Simulation summary

## Al2In4AsSb5 (P3m1, no. 156), (0001) biaxial strain, ε = +1%
PET-OMat-S (machine-learned potential) results
lowest Γ-point phonon frequency excluding acoustic modes (imaginary reported as negative): 22.39 cm-1

## Ba2Au (R-3m)
PBEsol results
resistivity ρ at 300 K: 44.1 μΩ-cm

## CrTa4 (R-3m, no. 166)
MACE-MPA-0 (machine-learned potential) results
ΔHf: 0.05 eV/atom

## RuAl2 (Pmmm, no. 47)
PBEsol results
out-of-plane (c-axis) ρλ product: 43.97 10⁻¹⁶ Ω m²

## V4WSc (F-43m, no. 216)
PBEsol results
polycrystalline P-wave velocity: 4.982 km s⁻¹
transverse elastic wave velocity in the polycrystal: 1.501 km s⁻¹
ΘD (elastic): 208.0 K

## Pd2Cu2InSn (I4mm)
PET-OMAD-S (machine-learned potential) results
remark: without LO-TO splitting
highest phonon wavenumber at q = 0 (without LO–TO splitting): 211 cm-1

## CdPbSrO2ICl (Cm, no. 8)
WC results
calculated bandgap energy: 2.71 eV

## Al2Ga3N4As (Cm, no. 8)
SevenNet-l3i5 (machine-learned potential) results
ΔHf: -0.59 eV/atom

## AlBaSr2 (P4mm, no. 99)
HSE06 results
atomic volume: 45.8 Å3/atom

## Sr2RuGa (R3m)
PET-MAD-S 1.6 (machine-learned potential) results
remark: without LO-TO splitting
highest phonon wavenumber at q = 0 (without LO–TO splitting): 234 cm-1

## CdCaSrAsSb (Cmc2_1, no. 36), +1% strain applied along the [100] axis
PBEsol results
remark: without LO-TO splitting
highest phonon wavenumber at q = 0 (without LO–TO splitting): 217 cm-1

## ScGa2AsS3 (Cm, no. 8)
LDA results
atomic volume: 23.1 Å3/atom

## ZnCdMg2O4 (P-4m2, no. 115)
DD-RSH-CAM+SOC results
calculated bandgap energy: 4.45 eV

## AlMo2 (Fmmm, no. 69)
LDA (VWN) results
near-Fermi-level density of states (DOS, window half-width ≈ 0.2 eV): 0.654 states/eV per atom
average Fermi velocity: 5.340 10⁵ m/s

## TaNb2C2 (P4/mbm)
r2SCAN results
ΔHf: -0.28 eV/atom

## NbTi3 (I4/mmm)
LDA results
atomic volume: 16.2 Å3/atom

## Tl2AgRbBrCl3 (Pm, no. 6)
PET-OMAD-S (machine-learned potential) results
incompressibility: 14 GPa

## CO2 (Pnma)
HSE06+D3 results
atomic volume: 15.4 Å3/atom
lab value: CO2 (Pa-3): volume 14.82 Å³/atom (150 K, diffraction)

## BaAl2Te4 (I422)
r2SCAN results
ΔHf: -1.08 eV/atom

## In5P4Sb (I-4, no. 82)
PET-MAD-S 1.6 (machine-learned potential) results
atomic volume: 27.3 Å3/atom

## barium hexafluoroplumbate (R-3, no. 148)
TPSS results
atomic volume: 15.7 Å3/atom
lab value: BaPbF6 (R-3m): volume 15.08 Å³/atom (diffraction)

## Pt2Zr4CN (P-3m1, no. 164)
PBEsol results
incompressibility: 189 GPa

## Ti2VSiC4 (P3m1, no. 156), at the lattice parameters of TaTi2SiC4
r2SCAN results
remark: without LO-TO splitting
highest phonon wavenumber at q = 0 (without LO–TO splitting): 728 cm-1

## IrAgSrGe2 (I-4m2, no. 119)
PET-OMat-S (machine-learned potential) results
ΔHf: -0.36 eV/atom